r2SCAN+rVV10 gives the (112̄0) facet of WRuNiSi₃ (space group R3m) (3.9-Å-thick slab) an electronic DOS in a window of about ±0.2 eV centered on the Fermi energy of 0.619 states/eV per atom. r2SCAN predicts that the (110) surface of CaBi (space group P4/mmm) (7.9 Å film) (remark: doubtful) has an electronic DOS in a window of about ±0.2 eV centered on the Fermi energy of 0.855 states/eV per atom. PBEsol predicts that V₄AgGaC₂ (space group P6̄m2) has an electronic DOS in a window of about ±0.2 eV centered on the Fermi energy of 0.508 states/eV per atom, an isotropic shear modulus μ (Hill approximation) of 103.9 GPa, a modulus of elasticity (Hill average) of 262.3 GPa, an elastic stiffness constant C11 of 356.1 GPa, an elastic stiffness constant C12 of 95.61 GPa and an elastic stiffness constant C13 of 109.2 GPa. HISS gives the (110) facet of HfZrGa₂ (space group I4₁md) (8.1-Å-thick slab) an electronic DOS in a window of about ±0.2 eV centered on the Fermi energy of 0.534 states/eV per atom. r2SCAN gives the (010) facet of La₈AgSn₂ (space group C2/m) (8.0-Å-thick slab) an electronic DOS in a window of about ±0.2 eV centered on the Fermi energy of 1.229 states/eV per atom. HISS gives La₂CoPtGe₄ (space group Amm2) an electronic DOS in a window of about ±0.2 eV centered on the Fermi energy of 0.350 states/eV per atom. r2SCAN gives the (001) facet of NbW (space group P4/nmm) (12.9-Å-thick slab) an electronic DOS in a window of about ±0.2 eV centered on the Fermi energy of 1.094 states/eV per atom. PBEsol gives a (110) slab of RhPt₂Ni₂Al₅ (roughly 8 angstroms thick, using the ordered phase's crystallographic axes, outermost platinum atoms replaced by cobalt) an electronic DOS in a window of about ±0.2 eV centered on the Fermi energy of 0.463 states/eV per atom, a spin polarization near EF of -13.46 % and a maximum spin magnetic moment on a single atom of 0.702 Bohr magnetons. PBEsol+SOC gives Ti₂NiZn₅ (space group I4/mmm) an electronic DOS in a window of about ±0.2 eV centered on the Fermi energy of 0.672 states/eV per atom. PBEsol gives the (100) facet of Co₂Pd₂Ni₃ (space group Imm2) (5.1-Å-thick slab) an electronic DOS in a window of about ±0.2 eV centered on the Fermi energy of 1.462 states/eV per atom, a spin polarization near EF of -79.82 % and a maximum spin magnetic moment on a single atom of 2.075 Bohr magnetons. BLYP gives the (100) facet of beta-zirconium monosilicide (11.2-Å-thick slab) an electronic DOS in a window of about ±0.2 eV centered on the Fermi energy of 0.686 states/eV per atom. HSE06 gives the (100) facet of Ca₂Pt₂Sn (space group Immm) (4.4-Å-thick slab) an electronic DOS in a window of about ±0.2 eV centered on the Fermi energy of 0.592 states/eV per atom. HSE06 predicts that the (110) surface of ScIrCoSn (space group F-43m) (8.9 Å film) has an electronic DOS in a window of about ±0.2 eV centered on the Fermi energy of 0.248 states/eV per atom, a spin polarization near EF of 29.24 % and a maximum spin magnetic moment on a single atom of 1.731 Bohr magnetons. r2SCAN gives the (110) surface of ScZrNi2 (space group Fm-3m) (4.5 Å film) an electronic DOS in a window of about ±0.2 eV centered on the Fermi energy of 0.832 states/eV per atom. r2SCAN predicts that the (001) facet of La₅Ir₂ (space group C2/c) (7.3-Å-thick slab) has an electronic DOS in a window of about ±0.2 eV centered on the Fermi energy of 1.005 states/eV per atom. r2SCAN+rVV10 predicts that MnGe (space group P6/mmm) has an electronic DOS in a window of about ±0.2 eV centered on the Fermi energy of 0.313 states/eV per atom, a spin polarization near EF of -27.65 % and a maximum spin magnetic moment on a single atom of 2.470 Bohr magnetons. As measured, MnGe (P213) has an ordered moment of 1.81 μB (for Mn, in a model of a helix of constant moment, at 1.8 K, by neutron diffraction, on a powder). PBEsol predicts that Sn2Si3C2Ge3 (space group I-4m2) has an electronic DOS in a window of about ±0.2 eV centered on the Fermi energy of 0.155 states/eV per atom, an isotropic shear modulus μ (Hill approximation) of 38.58 GPa, a modulus of elasticity (Hill average) of 102.1 GPa, an elastic stiffness constant C11 of 129.5 GPa, an elastic stiffness constant C12 of 86.86 GPa and an elastic stiffness constant C13 of 76.64 GPa. r2SCAN gives the (101̄0) facet of TiPdAl (space group P6₃/mmc) (3.8-Å-thick slab) an electronic DOS in a window of about ±0.2 eV centered on the Fermi energy of 1.216 states/eV per atom. HISS gives the (0001) surface of Pt3Pd (space group P63/mmc) (4.6 Å film) an electronic DOS in a window of about ±0.2 eV centered on the Fermi energy of 0.655 states/eV per atom. WC gives LaCo₂B₂ (space group I4/mmm) an electronic DOS in a window of about ±0.2 eV centered on the Fermi energy of 0.446 states/eV per atom. HSE06 gives the (101̄0) facet of NiZn₂Al₆ (space group P6̄2m) (6.0-Å-thick slab) an electronic DOS in a window of about ±0.2 eV centered on the Fermi energy of 0.283 states/eV per atom. r2SCAN predicts that the (001) facet of NiCu (space group I4₁/amd) (12.2-Å-thick slab) has an electronic DOS in a window of about ±0.2 eV centered on the Fermi energy of 1.013 states/eV per atom, a spin polarization near EF of -61.14 % and a maximum spin magnetic moment on a single atom of 0.696 Bohr magnetons. PBEsol predicts that a (010) slab of Y₂Ni₂Sn (approximately 11 Å thick, with Pt on the outermost Ni sites) has an electronic DOS in a window of about ±0.2 eV centered on the Fermi energy of 0.696 states/eV per atom. PBEsol predicts that the (101̄0) facet of Pd₆Ge₂Sb (space group P6̄2m) (6.2-Å-thick slab) has an electronic DOS in a window of about ±0.2 eV centered on the Fermi energy of 0.293 states/eV per atom.